## CoCl₂, isolated sheet, two layers, parallel, Cl over Co
LDA results
maximum atom-resolved spin moment: 2.404 Bohr magnetons

## NiClBr, isolated sheet, two layers, parallel, Cl over Ni
PBE+D3(BJ) results
remark: doubtful
maximum atom-resolved spin moment: 1.438 Bohr magnetons
interlayer binding energy of the bilayer: 0.242 J/m^2

## Co₃Ag in P6₃/mmc
GGA-PBEsol results
maximum atom-resolved spin moment: 1.808 Bohr magnetons

## α-FeSO₄
PBEsol+U results
maximum atom-resolved spin moment: 3.735 Bohr magnetons
experiment: ordered moment = 4.1 μB (orthorhombic, for Fe, 4.2 K)

## L21 Co₂FeSi
GGA-PBE results
maximum atom-resolved spin moment: 2.767 Bohr magnetons
experiment: ordered moment = 2.6 μB (L2_1 full Heusler, for Fe, 300 K, XMCD at L2)

## MnFeS₂O₈ in C2/m, 1 + 1 superlattice
LDA+U results
maximum atom-resolved spin moment: 4.649 Bohr magnetons

## ZnMnSeS in P3m1, 4 + 4 superlattice
LDA results
maximum atom-resolved spin moment: 4.784 Bohr magnetons

## TiWV₂O₈ in P2, 1 + 1 superlattice
r²SCAN results
maximum atom-resolved spin moment: 1.813 Bohr magnetons